crystal  symmetry  case  theory  remark  result  expt.
Hg3Ga  P63/mmc  -  DFT (PBE)  -  density of states within about 0.2 eV of the Fermi level 0.354 states/eV per atom  -
intermetallic GaAl₂  P3̄m1  +1.2% biaxial strain in the (0001) plane  DFT (PBEsol)  -  density of states within about 0.2 eV of the Fermi level 0.383 states/eV per atom; mean Fermi velocity 13.95 10⁵ m/s; energy relative to the unstrained cell 2.058 meV/atom; mean in-plane stress, positive in tension 0.666 GPa  -
BaSrMo₂O₆ (barium strontium molybdenum oxide)  P4/mmm  -  AM05  doubtful  density of states within about 0.2 eV of the Fermi level 0.352 states/eV per atom  -
ZnAuScO4  R3m  -  DFT (PBE)  -  density of states within about 0.2 eV of the Fermi level 0.257 states/eV per atom  -
Pt2Ru2GeSi3  Pm  -  revPBE  doubtful  density of states within about 0.2 eV of the Fermi level 0.103 states/eV per atom  -
Cr2PBr2I  Pmm2  -  rev-vdW-DF2  -  density of states within about 0.2 eV of the Fermi level 0.317 states/eV per atom; spin polarisation near the Fermi level 99.93 %; largest spin moment on one atom 3.211 μB  -
intermetallic AgGa₃  P6₃/mmc  -  PW91  doubtful  density of states within about 0.2 eV of the Fermi level 0.347 states/eV per atom  -
SrHfPt2Ga2  Imm2  at 0.5 GPa  WC  -  density of states within about 0.2 eV of the Fermi level 0.585 states/eV per atom  -
Pt₂PdNiSi₄ (platinum palladium nickel silicide)  Pm  at 12 GPa  r2SCAN meta-GGA  -  density of states within about 0.2 eV of the Fermi level 0.241 states/eV per atom  -
VCr₃Si₄ (vanadium chromium silicide)  R3  +2.4% biaxial strain in the (0001) plane, other dimensions held  DFT-LDA  -  density of states within about 0.2 eV of the Fermi level 0.933 states/eV per atom; energy relative to the unstrained cell 21.00 meV/atom; mean in-plane stress, positive in tension 11.07 GPa  -
FeB-type TiSi  -  -1% uniaxial strain along [010]  DFT (PBE)  -  density of states within about 0.2 eV of the Fermi level 0.295 states/eV per atom  -
Ba₂CoWO₆ (barium cobalt tungsten oxide)  Fm3̄m  -1.5% biaxial strain in the (001) plane  DFT (PBE)  -  density of states within about 0.2 eV of the Fermi level 0.434 states/eV per atom; spin polarisation near the Fermi level -99.76 %; largest spin moment on one atom 2.562 μB  Ba2CoWO6 (Fm-3m): ordered moment = 2 μB (for Co, at 2 K, by neutron diffraction, on a powder)
intermetallic Mn₂NiCu  R3m  -  SCAN  -  density of states within about 0.2 eV of the Fermi level 1.172 states/eV per atom; mean Fermi velocity 2.478 10⁵ m/s  -
BaPd₂Sb₂ (barium palladium antimonide)  P4/mmm  -  DFT (PBEsol)  -  density of states within about 0.2 eV of the Fermi level 0.395 states/eV per atom  -
Ba₂ZrTe₄ (barium zirconium telluride)  I4/mmm  -1.6% biaxial strain in the (001) plane  DFT (PBEsol)  doubtful  density of states within about 0.2 eV of the Fermi level 0.095 states/eV per atom  -
Fe₃CoB₄ (iron cobalt boride)  Pm  -  DFT (PBE)  -  density of states within about 0.2 eV of the Fermi level 0.697 states/eV per atom; spin polarisation near the Fermi level -71.16 %; largest spin moment on one atom 1.298 μB  -
intermetallic CdCu₂  I4/mmm  on the lattice of ScCu2  r2SCAN meta-GGA  -  density of states within about 0.2 eV of the Fermi level 0.291 states/eV per atom; mean Fermi velocity 12.73 10⁵ m/s  -
TiIr2PtSi4  Pm  -  r2SCAN meta-GGA  -  density of states within about 0.2 eV of the Fermi level 0.441 states/eV per atom  -
Pd2GeSi  P21/m  -  PBEsol+SOC  -  density of states within about 0.2 eV of the Fermi level 0.287 states/eV per atom  -
Ge₂SiC  P3m1  at 0.5 GPa  revPBE  -  density of states within about 0.2 eV of the Fermi level 0.417 states/eV per atom; mean Fermi velocity 6.314 10⁵ m/s  -
rock-salt AgF  Fm-3m  -  revPBE+SOC  doubtful  density of states within about 0.2 eV of the Fermi level 0.173 states/eV per atom  -
intermetallic MoTa₂  P3̄m1  on the lattice of NbTa2  DFT (PBE)  -  density of states within about 0.2 eV of the Fermi level 1.045 states/eV per atom  -
intermetallic FeMn₂PtNi₄  P4mm  -  DFT (PBE)  doubtful  density of states within about 0.2 eV of the Fermi level 1.008 states/eV per atom  -
MnReS₄ (manganese rhenium sulfide)  P2/m  -  DFT (PBEsol)  -  density of states within about 0.2 eV of the Fermi level 0.358 states/eV per atom; spin polarisation near the Fermi level -15.27 %; largest spin moment on one atom 0.928 μB  -